Simulation summary

Within r²SCAN, Zr2Fe3Ni [R-3m] is found to have a magnetic moment per atom of 0.0 μB/atom. Within r²SCAN, S5Sn2Tl2 [C2/c] is found to have a magnetic moment per atom of 0.0 μB/atom. As3CsMn3Sr [P4/nmm] was studied in r2SCAN+rVV10, where its magnetic moment per atom equals 0.0 μB/atom. Within r2SCAN+rVV10, Ni2O6Pt [P-31m] is found to have a magnetic moment per atom of 0.0 μB/atom. Br4CuK [P21/c] was studied in r2SCAN+rVV10, where its magnetic moment per atom equals 0.0 μB/atom. CsIn5Te8 [I-4m2] was studied in r²SCAN, where its magnetic moment per atom equals 0.0 μB/atom. ZnGe(PO4)2 [C2/m] was studied in HSE06, where its magnetic moment per atom equals 0.0 μB/atom. AuCaF7 [P-1] was studied in r²SCAN, where its magnetic moment per atom equals 0.0 μB/atom. Within PBE, HHfP [P63/mmc] is found to have a magnetic moment per atom of 0.0 μB/atom. Br2CuK4O2 [Ibam] was studied in r²SCAN, where its magnetic moment per atom equals 0.0 μB/atom. Within PBEsol, FeHfMn [Imma] is found to have a magnetic moment per atom of 0.7 μB/atom. Within r²SCAN, LiNi2Sn [F-43m] is found to have a magnetic moment per atom of 0.0 μB/atom. SiU [Imma] was studied in r²SCAN, where its magnetic moment per atom equals 0.0 μB/atom. Within r2SCAN+rVV10, O3-CrKS2 (remark: the magnetic order is undecided) is found to have a magnetic moment per atom of 0.8 μB/atom. Within r2SCAN+rVV10, Br6InRbSr2 [P21/m] is found to have a magnetic moment per atom of 0.0 μB/atom. Within PBE, BiCaIO2 [Cmcm] is found to have a magnetic moment per atom of 0.0 μB/atom. Au2LuZn [Fm-3m] was studied in r²SCAN, where its magnetic moment per atom equals 0.0 μB/atom. BaFe2O8P2 [R-3] was studied in r2SCAN+U, where its magnetic moment per atom equals 0.0 μB/atom. Ba2NiO6Th [Fm-3m] was studied in r2SCAN+U, where its magnetic moment per atom equals 0.0 μB/atom. Within r²SCAN, Fe2LuO4 [R-3m] is found to have a magnetic moment per atom of 0.0 μB/atom. When it is measured, the net moment is 0.414 μB/atom (a saturated moment, from the magnetisation). TlBiO2 [C2/c] was studied in r²SCAN, where its magnetic moment per atom equals 0.0 μB/atom. Be2Ni [Fd-3m] was studied in r²SCAN, where its magnetic moment per atom equals 0.0 μB/atom. Within r²SCAN, CaMgPb [F-43m] is found to have a magnetic moment per atom of 0.0 μB/atom. Cu5KS4 [P-4m2] was studied in PBEsol, where its magnetic moment per atom equals 0.0 μB/atom. Within r2SCAN+rVV10, Ba2Cu4S10Zr3 [C2/m] is found to have a magnetic moment per atom of 0.0 μB/atom. Within r²SCAN, MoO3 [P-1] is found to have a magnetic moment per atom of 0.0 μB/atom. Within HSEsol, AlCs2H3 [P63mc] is found to have a magnetic moment per atom of 0.0 μB/atom. Cu4Si4Y3 [Immm] was studied in r²SCAN, where its magnetic moment per atom equals 0.0 μB/atom. Within r²SCAN, K2MoO3S [C2/m] is found to have a magnetic moment per atom of 0.0 μB/atom. AsAuRb2 [Cmcm] was studied in r²SCAN, where its magnetic moment per atom equals 0.0 μB/atom. Within LDA, HfOsSi [P-62m] is found to have a magnetic moment per atom of 0.0 μB/atom. Ag2MnTe2 [Ibam] was studied in PBE, where its magnetic moment per atom equals 0.0 μB/atom.